With hybrid DFT (HSE06), we obtain for CdLaCsTe3 [R3m] a calculated band-gap energy of 2.02 eV.
With r2SCAN+rVV10, we obtain for NaMnCd3P3 [Pm] a calculated band-gap energy of 0.46 eV.
Calculations on LaHfNbO6 [P312] with DFT (PBE) yield a calculated band-gap energy of 3.68 eV.
Calculations on lutetium oxyiodide [R-3m] with r2SCANh yield a calculated band-gap energy of 3.04 eV.
Calculations on CaSiAs2 [I-42d] with r2SCANh yield a calculated band-gap energy of 1.73 eV.
With DD-r2SCANH with spin-orbit coupling, we obtain for Cs2NaLuF6 [Fm-3m] a calculated band-gap energy of 12.35 eV.
With DFT (r2SCAN), we obtain for ordered InSb0.2As0.8 [Imm2] a calculated band-gap energy of 0.00 eV.
With DFT (PBE), we obtain for VCuO3 [Im-3] a calculated band-gap energy of 0.00 eV.
With DFT (r2SCAN), we obtain for HgLi3 [I4/mmm] a calculated band-gap energy of 0.00 eV.
With hybrid DFT (HSE06), we obtain for Cs2Te5 [Cmcm] a calculated band-gap energy of 0.91 eV.
Calculations on Pt3Fe7Mn2Si8 [P4/mmm] with DFT (PBE) yield a calculated band-gap energy of 0.00 eV.
With hybrid DFT (HSE06), we obtain for sodium beryllate [Ibam] a calculated band-gap energy of 5.43 eV.
Experiment gives AgSbO3 (R-3) an optical gap of 2.5 eV (at room temperature, by spectroscopic ellipsometry, on a pressed pellet). With hybrid DFT (HSE06), we obtain for ilmenite silver antimonate [R-3] a calculated band-gap energy of 1.55 eV.
Calculations on Zn2SrAs2 [I4/mmm] with HSEsol yield a calculated band-gap energy of 0.55 eV.
In the lab, LaNbO4 (monoclinic fergusonite, C2/c) shows a band gap of 4.35 eV (powder, UV-vis diffuse reflectance). With hybrid DFT (HSE06), we obtain for lanthanum niobate [I4_1/a] a calculated band-gap energy of 5.76 eV.
Calculations on HgTl2O2 [R-3m] with hybrid DFT (HSE06) yield a calculated band-gap energy of 1.78 eV.
As measured, BaGe2 (orthorhombic, Pnma) has a band gap of 1.0 eV. With hybrid DFT (HSE06), we obtain for BaGe2 [P63mc] a calculated band-gap energy of 0.63 eV.
Calculations on Te2Se [C2] with hybrid DFT (HSE06) yield a calculated band-gap energy of 0.87 eV.
Calculations on NbSiO4 [I4_1/amd] with r2SCAN+rVV10 yield a calculated band-gap energy of 0.83 eV.
With hybrid DFT (HSE06), we obtain for Cs2Se [Pnma] a calculated band-gap energy of 2.89 eV.
Calculations on CuP2O6 [I4122] with DFT (PBE) yield a calculated band-gap energy of 1.01 eV.
With DFT (r2SCAN), we obtain for Na2W2Mo2O13 [Fmm2] a calculated band-gap energy of 1.82 eV.
Measurements on AlCrCo2 (Fm-3m) find a band gap of 0 eV (L2_1, metallic, no gap). Calculations on AlCrCo2 [Fm-3m] with DFT (r2SCAN) yield a calculated band-gap energy of 0.00 eV.
Calculations on Na3GaP2 [Ibam] with hybrid DFT (HSE06) yield a calculated band-gap energy of 1.84 eV.